Calculated properties

Compound  Symmetry  System  Method  Remark  Result  measured
ZrTiMoSi6 (zirconium titanium molybdenum silicide)  P2  sodium at the zirconium position, 1/4 substitution  DFT (PBEsol)  -  lattice constant a 4.738 Å; lattice constant b 6.604 Å; lattice constant c 4.762 Å; mean distance from the doped site to its 10 nearest neighbours 2.729 Å; change in volume per atom -0.035 %  -
Ta2W2TiC5  I4/mmm  (110) surface, 4.4 Å film  DFT (r2SCAN)  -  work function 3.54 eV  -
Ba2PdO3  Immm  (100) surface, 7.7 Å film  DFT (PBE)  -  surface energy 0.82 J/m²  -
zinc blende Si0.5Ge0.5  -  bismuth at the silicon position, 1/27 substitution  DFT (PBEsol)  -  calculated widest gap near the Fermi level 0.267 eV; calculated gap between filled and empty levels 0.000 eV  Si0.5Ge0.5 (alloy, amorphous): optical gap 1.43 eV (film, hydrogenated a-Si,Ge:H, about 50 at.% Ge, magnetron sputtered, Tauc plot)
intermetallic ThRhGa  P-62m  zirconium at the thorium position, x_Zr = 16.7%  DFT (r2SCAN)  -  density of states within about 0.4 eV of the Fermi level 0.630 states/eV per atom  -
intermetallic SrCd  Pm-3m  -  PBE+D3  -  density of states within about 0.4 eV of the Fermi level 0.726 states/eV per atom  -
α-quartz SiO2  P3121  (0001) surface, 12.7 Å film  DFT (PBE)  -  electron affinity 4.55 eV  SiO2 (phase not stated): electron affinity 0.9 eV
C15 ZrMo2  Fd-3m  Sc substituting for Zr, 1 in 8  revTPSS  doubtful: it includes the strain energy of another functional's geometry  substitution energy 0.45 eV  -
Mo3Se5Te  Cm  -  rev-vdW-DF2  doubtful  mean electron effective mass 0.63 electron masses  -
MoW2Re  Ama2  -  DFT (PBEsol)  -  volume 15.5 Å³ per atom  -
Ba4HfZrSn2O12  I4/mmm  -  DFT (PBE)  -  density 6.992 g/cm³; mean distance to the nearest neighbour 2.264 Å; lattice constant a 5.956 Å; lattice constant c 16.71 Å; mean distance from Zr to its 6 nearest neighbours 2.110 Å; mean distance from Hf to its 6 nearest neighbours 2.099 Å  -
LaOs4As12 (lanthanum osmium arsenide)  Im-3  neutral arsenic vacancy defect, 34-atom cell, μ_i = μ_i(pure element)  PET-MAD-S 1.6 (machine-learned potential)  -  formation energy 3.04 eV  -
WIr3O8 (tungsten iridium oxide)  R-3  -  revPBE  doubtful: it includes the strain energy of another functional's geometry  formation energy -0.82 eV per atom  -
Os2P2NCl  Pc  (010) surface, 5.6 Å film  DFT (LDA)  -  mean distance to the nearest neighbour 2.008 Å; distance between the film's outermost nuclei 5.889 Å; shortest distance between two atoms 1.685 Å  -
HfSiC2(11-20) slab  P3m1  10.1 Å thick film  DFT (PBEsol)  -  electron affinity 2.49 eV  -
intermetallic CuCoAl2(110) slab  P4/mmm  8.0 Å thick film  DFT (LDA)  -  mean distance to the nearest neighbour 2.408 Å; distance between the film's outermost nuclei 6.202 Å; shortest distance between two atoms 2.324 Å  -
bcc Sn  Im-3m  -  DFT (r2SCAN)  doubtful  density 7.334 g/cm³  Sn (A5, I41/amd): density 7.3 g/cm³ (298 K)
Cu3TaSe2S2  Cmm2  -  DFT (r2SCAN)  -  density 5.667 g/cm³; mean distance to the nearest neighbour 2.351 Å; lattice constant a 7.772 Å; lattice constant b 8.024 Å; lattice constant c 5.579 Å; mean distance from S to its 4 nearest neighbours 2.329 Å  -
ordered In0.5Ga0.5Sb(11-20) slab  P3m1  6.7 Å thick film  PET-OMat-S (machine-learned potential)  -  surface energy 0.34 J/m²  -
Sr2SnS4 (strontium tin sulfide)  Ama2  chlorine at the sulfur position (5-fold site), x_Cl = 12.5%  DFT (LDA)  doubtful  net spin moment of the cell 0.001 μB; largest spin moment on one atom 0.000 μB  -
CdH2O2  P-3m1  sheet, 1-layer slab  DFT (r2SCAN)  -  calculated band gap 2.88 eV  CdH2O2 (P-3m1): band gap 4.45 eV (nanostructure, 40 nm, optical absorption)
GeCrTe3  R-3  sheet, 1-layer slab  PBE+D3(BJ)  doubtful: the gap is so narrow that the bands may be inverted  hole mass (harmonic mean over directions) 0.176 m_e  -
rock-salt CaSe  Fm-3m  (001) surface, 11.9 Å film  HSE06@PBE  -  electron affinity 2.04 eV  CaSe (Fm-3m): electron affinity 2.32 eV (temperature dependence of conductivity and thermionic emission)
B2 KCl  Pm-3m  (110) surface, 10.8 Å film  PBE+D4  -  calculated smallest direct gap 4.210 eV  bulk KCl (NaCl structure, Fm-3m): band gap 8.5 eV (approximate value)
rock-salt ZrN  Fm-3m  -  PW91  -  density of states within about 0.2 eV of the Fermi level 0.320 states/eV per atom; mean Fermi velocity 10.57 10⁵ m/s  -
YSb  -  (001) film, about 12 Å thick, with Sc for the outermost Y  DFT (PBEsol)  -  mean distance to the nearest neighbour 2.949 Å; height between the outermost atoms 9.266 Å; distance from a replaced site to the nearest atom of the rest of the film 2.833 Å  -
TaNbC (tantalum niobium carbide)  P3m1  -  DFT (PBEsol)  without LO-TO splitting  highest zone-center phonon frequency 651 cm⁻¹  -
anatase TiO2  I41/amd  -  AM05  -  calculated band gap 2.03 eV  band gap 3.23 eV (anatase)
bcc Fe(001) slab  -  12.7 Å thick film  MACE-MPA-0 (machine-learned potential)  -  surface energy 2.50 J/m²  Fe (bcc, Im-3m): mean surface energy 2.1 J/m²
TiS2 (titanium sulfide)  P6_3/mmc  sheet, 4L  hybrid DFT (HSE06)  -  calculated smallest direct gap 1.721 eV  -
pyrite-type AuSb2  -  -  DFT (PBEsol)  -  density of states within about 0.4 eV of the Fermi level 0.420 states/eV per atom  -
YScInN3 (yttrium scandium indium nitride)  Imm2  (010) facet, 4.7 Å thick film  r2SCAN+rVV10  -  calculated band gap 1.72 eV  -